Formula  Symmetry  Case  lab value  Theory  Remark  Result
Sb2SeTe2  -  sheet  -  PBE  -  harmonic average of the effective mass of holes over crystal directions 0.625 m_0
Hf3Si5C8  P-4  -  -  LDA  -  harmonic average of the effective mass of holes over crystal directions 0.746 m_0
ordered Mg0.5Zn0.5Sc2O4  F-43m  on the lattice of MgZnIn4O8  -  PBEsol  -  harmonic average of the effective mass of holes over crystal directions 1.056 m_0
wurtzite magnesium telluride  P6_3mc  +0.75% biaxial strain in the (0001) plane  -  optB88-vdW  -  harmonic average of the effective mass of holes over crystal directions 0.462 m_0; E_strain 0.818 meV per atom; mean in-plane normal stress in the tension-positive convention 0.469 GPa
Y2Al5BN8  P3m1  -  -  PBEsol  -  harmonic average of the effective mass of holes over crystal directions 0.872 m_0
Li3AgAuCl5  Imm2  -  -  vdW-DF2  -  harmonic average of the effective mass of holes over crystal directions 2.140 m_0
ordered Sc0.5In0.5N  R-3m  -  -  RPBE  -  harmonic average of the effective mass of holes over crystal directions 0.429 m_0
ScPb2NbO6  Pmm2  -  -  r²SCAN  doubtful  harmonic average of the effective mass of holes over crystal directions 0.633 m_0
Tl2CdSe2O6  R-3m  -  -  PW91  -  harmonic average of the effective mass of holes over crystal directions 1.596 m_0
ordered In1.5Ga0.5O3  R3  -2.4% biaxial strain in the (0001) plane, other dimensions held  -  PBEsol  doubtful  harmonic average of the effective mass of holes over crystal directions 1.828 m_0
Cd3Ga2SnO8  Cm  -  -  PBE  doubtful  harmonic average of the effective mass of holes over crystal directions 1.567 m_0
Y2HfGeO7  Cm  at 2.5 GPa  -  PBE  doubtful  harmonic average of the effective mass of holes over crystal directions 3.922 m_0
cubic BZO  -  at 6 GPa  -  GLLB-SC  doubtful  harmonic average of the effective mass of holes over crystal directions 1.489 m_0
hexagonal diamond silicon  -  +0.5% biaxial strain in the (10-10) plane  unstrained Si (phase not stated): hole mass = 0.16 m_e (smallest effective mass)  LDA  doubtful: the gap is so narrow that the bands may be inverted  harmonic average of the effective mass of holes over crystal directions 0.266 m_0
beta-quartz silicon dioxide  -  +1.5% uniaxial strain along [1-100]  -  r²SCAN  doubtful  harmonic average of the effective mass of holes over crystal directions 2.463 m_0
Ga4AlP5  Cm  -  -  PBEsol  -  harmonic average of the effective mass of holes over crystal directions 0.215 m_0
Hf2SSe3  Cm  -  -  LDA  -  harmonic average of the effective mass of holes over crystal directions 0.247 m_0
Ta3SbN4O4  Cm  -  -  PBEsol  -  harmonic average of the effective mass of holes over crystal directions 1.241 m_0
ordered WS0.5SeTe0.5  Cm  -  -  r²SCAN+D3(BJ)  -  harmonic average of the effective mass of holes over crystal directions 0.899 m_0
K3TaNb2O9  P4/mmm  -  -  PBEsol  doubtful  harmonic average of the effective mass of holes over crystal directions 1.458 m_0
ordered PbZr0.5Hf0.5O3  P4/mmm  -  -  PBE  doubtful  harmonic average of the effective mass of holes over crystal directions 1.739 m_0
Pb6SSe2Te3  C2  +2.4% biaxial strain in the (100) plane, other dimensions held  -  PBE  -  harmonic average of the effective mass of holes over crystal directions 0.192 m_0; E_strain 6.900 meV per atom; mean in-plane normal stress in the tension-positive convention 1.372 GPa
ScCa2TaO6  Pmm2  -  -  PBE  doubtful  harmonic average of the effective mass of holes over crystal directions 1.596 m_0
alpha-germanium monosulfide  -  -  hole mass = 2.44 m_e (orthorhombic layered, along c, 77 K, ARPES)  rVV10  doubtful  harmonic average of the effective mass of holes over crystal directions 0.507 m_0